Calculated properties

PBEsol run on ordered GaP0.5Sb0.5 [#156], lattice fixed to that of In2PSb finished: incompressibility = 19 GPa
PET-OMat-S (machine-learned potential) run on FeAlNAs [#156] (remark: not the ground state) finished: incompressibility = 77 GPa
vdW-DF-cx run on rock-salt CdTe [#225] finished: incompressibility = 59 GPa; vs experiment: bulk modulus = 68.7 GPa (6-coordinate, high-pressure phase)
MACE-MPA-0 (machine-learned potential) run on MgGa3 [#221] finished: incompressibility = 47 GPa
MACE-MPA-0 (machine-learned potential) run on InSc3O6 [R3] finished: incompressibility = 164 GPa
PET-MAD-S 1.6 (machine-learned potential) run on RuWC2 [#156] finished: incompressibility = 260 GPa
MACE-MPA-0 (machine-learned potential) run on Gd2GaAlO6 [C2/m] finished: incompressibility = 157 GPa
PET-OMat-S (machine-learned potential) run on ordered HgS0.4Se0.6 [#119] finished: incompressibility = 43 GPa
Stillinger-Weber (force field) run on Cd6SSe5 [#156] finished: incompressibility = 55 GPa
revPBE+D3(BJ) run on Zn3SSe2 [#119] finished: incompressibility = 66 GPa
MACE-MPA-0 (machine-learned potential) run on TaNbC2 [P-6m2] finished: incompressibility = 285 GPa
PET-OMat-S (machine-learned potential) run on ordered Zr0.5Ti0.5C [#59] finished: incompressibility = 224 GPa
PET-MAD-S 1.6 (machine-learned potential) run on ReGe2 [#139] finished: incompressibility = 142 GPa
rev-vdW-DF2 run on BP [P63/mmc] finished: incompressibility = 71 GPa; vs experiment: BP (F-43m): bulk modulus = 169 GPa
PET-OMat-S (machine-learned potential) run on PdNiGeSi [#6] finished: incompressibility = 136 GPa
MACE-MPA-0+D3(BJ) (machine-learned potential) run on LiBiBr4 [C2/m] finished: incompressibility = 13 GPa
PET-MAD-S 1.6 (machine-learned potential) run on Sn4Pb9Si3 [#156] finished: incompressibility = 38 GPa
PBE+D3(BJ) run on Na2Cd3Te4 [#215] finished: incompressibility = 31 GPa
PBE run on NaLaHf2O6 [#225], external pressure of 12 GPa finished: incompressibility = 216 GPa
PET-OMat-S (machine-learned potential) run on MnGeO3 [R3c] finished: incompressibility = 165 GPa
PBE run on Al5GaP6 [#157] finished: incompressibility = 82 GPa
r2SCAN run on semi-Heusler MnCuSb, lattice fixed to that of MnPtSb finished: incompressibility = 61 GPa; vs experiment: unstrained MnCuSb (F-43m): bulk modulus = 58.2 GPa (powder, synchrotron XRD in a diamond anvil cell)
CHGNet 0.3.0 (machine-learned potential) run on MgCrO3 [#221] finished: incompressibility = 147 GPa
MACE-MPA-0 (machine-learned potential) run on Na2TiO3 [Immm] finished: incompressibility = 113 GPa